Computed values

Compound & Space group & Case & Method & Remark & Result & observed \\
\hline
TaCo & Pmma & - & GGA-PBEsol & - & V/N 13.7 Å3/atom & - \\
Hf₂Mo & C2/m & - & r²SCAN & - & V/N 19.7 Å3/atom & - \\
NbTe₂ & P6₃/mmc & +2% biaxial strain in the (0001) plane, other dimensions held & HSE06+D3(BJ) & - & calculated energy gap 0.00 eV & unstrained NbTe2 (C2/m): band gap = 0 eV (a metal, no gap) \\
PdCuAsSeS & Cmc2₁ & - & r²SCAN & - & V/N 18.6 Å3/atom & - \\
alpha-NbPt₃ & - & +1% biaxial strain in the (001) plane & vdW-DF2 & - & density of states N(E) averaged over approximately EF ± 0.2 eV 0.593 states/eV per atom & - \\
Ge₄Si₇C & Pm & - & GGA-PBEsol & - & V/N 18.9 Å3/atom & - \\
Pd3P2O8 & P-1 & - & GGA-PBEsol & - & lowest q = 0 optical phonon frequency ν_opt (minus sign if imaginary) 104.4 1/cm & - \\
Pt₂AgNiSi₄ & Pm & +3% biaxial strain in the (001) plane & SCAN & - & density of states N(E) averaged over approximately EF ± 0.2 eV 0.311 states/eV per atom & - \\
Fe₆AlGe & P4/mmm & - & r²SCAN+rVV10 & - & magnetic moment 1.85 μB/atom & - \\
Mg₇MnO₈ & P4/mmm & +1% uniaxial strain along [110] & LDA+U & - & magnetic moment 0.31 μB/atom & - \\
AuCu3-type UIr₃ & - & - & HSE06 & - & C44 157.8 GPa; ν (Hill average) 0.290; aggregate compressional wave velocity VP 4.954 km/s; polycrystalline shear wave velocity 2.695 km/s; Debye temperature ΘD from the average sound velocity 355.3 K & Debye temperature = 293 K (AuCu3 type, polycrystal, calorimetric, low-temperature specific heat) \\
SnGaF₅ & C2/c & - & LDA & doubtful: it includes the strain energy of another functional's geometry & E_form -2.62 eV per atom & - \\
ScInAl2O6 & Cm & - & GGA-PBEsol & - & conduction-band effective mass 0.35 m₀ & - \\
Ba2RhPdSn4 & Amm2 & - & SCAN & - & density of states N(E) averaged over approximately EF ± 0.2 eV 0.440 states/eV per atom & - \\
SO2 & Aea2 & at 6 GPa & r²SCAN & - & conduction-band effective mass 1.64 m₀ & - \\
SrIn₆Zn₄ & P6̄m2 & - & MACE-MPA-0 (machine-learned potential) & without LO-TO splitting & ω_max(Γ) 133 1/cm & - \\